Calculated properties

crystal  symmetry  case  method  remark  result  experiment
NbZr6  R-3, rhombohedral  -  r2SCAN+SOC  -  average DOS within approximately ±0.2 eV of the Fermi level 1.347 states/eV per atom  -
GaGePt  F-43m, cubic  -  HISS  -  average DOS within approximately ±0.2 eV of the Fermi level 0.262 states/eV per atom; Fermi velocity averaged over the Fermi surface 11.79 10⁵ m/s  -
C2FeN2S2  C2/m, monoclinic  -  rVV10  not the ground state  average DOS within approximately ±0.2 eV of the Fermi level 0.407 states/eV per atom; spin polarization near EF -93.24 %; largest local magnetic moment (spin contribution) 3.235 μB  ordered moment = 4.95 μB (for Fe, 10 K, neutron powder diffraction)
Hf2Sb3Sn  P-4m2, tetragonal  +1.5% biaxial strain in the (100) plane  WC  -  average DOS within approximately ±0.2 eV of the Fermi level 0.377 states/eV per atom  -
CNbSiZr  P-6m2, hexagonal  -  DFT-HSE06  -  average DOS within approximately ±0.2 eV of the Fermi level 0.399 states/eV per atom  -
TiRu2CN2  Cm  -  AM05  -  average DOS within approximately ±0.2 eV of the Fermi level 0.554 states/eV per atom  -
CNNb2Ru2  Pm, monoclinic  on the lattice of Mo2Ru2CN  r2SCAN+SOC  -  average DOS within approximately ±0.2 eV of the Fermi level 0.639 states/eV per atom  -
Ge2VW3  P4/mmm, tetragonal  -  DFT-r2SCAN  -  average DOS within approximately ±0.2 eV of the Fermi level 0.573 states/eV per atom  -
CuNiZn2  P4/mmm  -  vdW-DF-cx  -  average DOS within approximately ±0.2 eV of the Fermi level 0.430 states/eV per atom; Fermi velocity averaged over the Fermi surface 6.528 10⁵ m/s  -
Zr3SiSe  Cmcm  +2.4% biaxial strain in the (001) plane, other dimensions held  DFT-r2SCAN  -  average DOS within approximately ±0.2 eV of the Fermi level 0.529 states/eV per atom; total energy per atom referenced to zero strain 17.00 meV per atom; mean biaxial stress (tension positive) 5.115 GPa  -
HfN4Nb3  Pmm2, orthorhombic  -  MS0  -  average DOS within approximately ±0.2 eV of the Fermi level 0.362 states/eV per atom  -
IrCu  P4/nmm  -  r2SCAN+SOC  -  average DOS within approximately ±0.2 eV of the Fermi level 0.692 states/eV per atom; Fermi velocity averaged over the Fermi surface 3.247 10⁵ m/s  -
Hf2SSeTe2  P3m1, trigonal  -  LDA (VWN)  -  average DOS within approximately ±0.2 eV of the Fermi level 0.222 states/eV per atom  -
CGe4Sn3  P3m1, trigonal  -  rev-vdW-DF2  -  average DOS within approximately ±0.2 eV of the Fermi level 0.110 states/eV per atom  -
AlHf4In  P-6m2, hexagonal  on the lattice of Sc4InAl  DFT-r2SCAN  -  average DOS within approximately ±0.2 eV of the Fermi level 0.892 states/eV per atom; Drude ħω_p (rms average over x, y and z) 3.370 eV; ħω_p,ab 3.090 eV; Drude plasma energy ħω_p along the c axis 3.871 eV; (ρλ)_avg over directions 15.60 10⁻¹⁶ Ω m²; resistivity–mean free path product in the basal plane 18.11 10⁻¹⁶ Ω m²  -
Al3Pt4Ti  I4/mmm, tetragonal  -  HSEsol  -  average DOS within approximately ±0.2 eV of the Fermi level 0.347 states/eV per atom  -
AlNbRhW  P4mm, tetragonal  -  DFT-PBEsol  -  average DOS within approximately ±0.2 eV of the Fermi level 0.765 states/eV per atom; Fermi velocity averaged over the Fermi surface 3.153 10⁵ m/s; Drude ħω_p (rms average over x, y and z) 4.159 eV; ħω_p,ab 4.616 eV; Drude plasma energy ħω_p along the c axis 3.048 eV; (ρλ)_avg over directions 10.83 10⁻¹⁶ Ω m²  -
A15 SiV3  -  -  AM05  -  average DOS within approximately ±0.2 eV of the Fermi level 1.553 states/eV per atom  -
CuGe2La2Pd  P-6m2, hexagonal  -  DFT-PBEsol  -  average DOS within approximately ±0.2 eV of the Fermi level 0.653 states/eV per atom  -
InYScAl  F-43m  -  DFT-r2SCAN  -  average DOS within approximately ±0.2 eV of the Fermi level 0.452 states/eV per atom; Fermi velocity averaged over the Fermi surface 3.552 10⁵ m/s; Drude ħω_p (rms average over x, y and z) 3.443 eV; (ρλ)_avg over directions 22.42 10⁻¹⁶ Ω m²  -
In3SbSe2  I4/mmm, tetragonal  +2.4% uniaxial strain along [110]  DFT-r2SCAN  -  average DOS within approximately ±0.2 eV of the Fermi level 0.294 states/eV per atom; total energy per atom referenced to zero strain 3.143 meV per atom; tension-positive uniaxial stress 1.612 GPa  -
Ca2Rh  I4/mmm  -  DFT-HSE06  -  average DOS within approximately ±0.2 eV of the Fermi level 0.404 states/eV per atom; Fermi velocity averaged over the Fermi surface 7.567 10⁵ m/s  -
C2N3Ta4Ti  P3m1, trigonal  -  PBEsol+SOC  -  average DOS within approximately ±0.2 eV of the Fermi level 0.504 states/eV per atom; largest local magnetic moment (spin contribution) 0.373 μB; largest magnitude of the atomic orbital moment μL 0.011 μB  -
Co4Mn3Zn  R-3m, rhombohedral  -  DFT-r2SCAN  -  average DOS within approximately ±0.2 eV of the Fermi level 0.891 states/eV per atom; spin polarization near EF -0.99 %; largest local magnetic moment (spin contribution) 3.186 μB  -
ScHf3O2S2  P3m1  on the lattice of ScHf3C2S2  BEEF-vdW  -  average DOS within approximately ±0.2 eV of the Fermi level 0.771 states/eV per atom  -
AuZr  P4/nmm, tetragonal  -  TM  -  average DOS within approximately ±0.2 eV of the Fermi level 0.525 states/eV per atom; Fermi velocity averaged over the Fermi surface 4.739 10⁵ m/s  -
ScPdCuGe2  I-4m2  -1.2% biaxial strain in the (001) plane  r2SCAN+D3(BJ)-ATM  -  average DOS within approximately ±0.2 eV of the Fermi level 0.340 states/eV per atom; total energy per atom referenced to zero strain 2.414 meV per atom; mean biaxial stress (tension positive) -2.048 GPa  -
CaS2Y  P4/mmm, tetragonal  -  DFT-PBEsol  -  average DOS within approximately ±0.2 eV of the Fermi level 0.279 states/eV per atom; Fermi velocity averaged over the Fermi surface 8.133 10⁵ m/s; arithmetic mean of the Voigt and Reuss shear moduli 53.16 GPa; VRH-averaged elastic modulus E 131.4 GPa; elastic stiffness constant C11 147.2 GPa; elastic stiffness constant C12 79.28 GPa  -
BaPtInSn2  Imm2  +1.6% biaxial strain in the (001) plane  SG4  -  average DOS within approximately ±0.2 eV of the Fermi level 0.409 states/eV per atom; total energy per atom referenced to zero strain 3.645 meV per atom; mean biaxial stress (tension positive) 1.415 GPa  -
AlFe6Ge  P4/mmm, tetragonal  -  vdW-DF-cx+SOC  -  average DOS within approximately ±0.2 eV of the Fermi level 0.524 states/eV per atom; largest local magnetic moment (spin contribution) 2.297 μB; largest magnitude of the atomic orbital moment μL 0.063 μB  -
TaRu3Ge2  P4/mmm  +1.6% uniaxial strain along [001], other dimensions held  DFT-PBEsol  -  average DOS within approximately ±0.2 eV of the Fermi level 0.609 states/eV per atom; tension-positive uniaxial stress 5.751 GPa  -
YZr2N3  I4/mmm  +0.5% biaxial strain in the (001) plane  MS-B86bl  -  average DOS within approximately ±0.2 eV of the Fermi level 0.268 states/eV per atom; total energy per atom referenced to zero strain 1.029 meV per atom; mean biaxial stress (tension positive) 2.488 GPa  -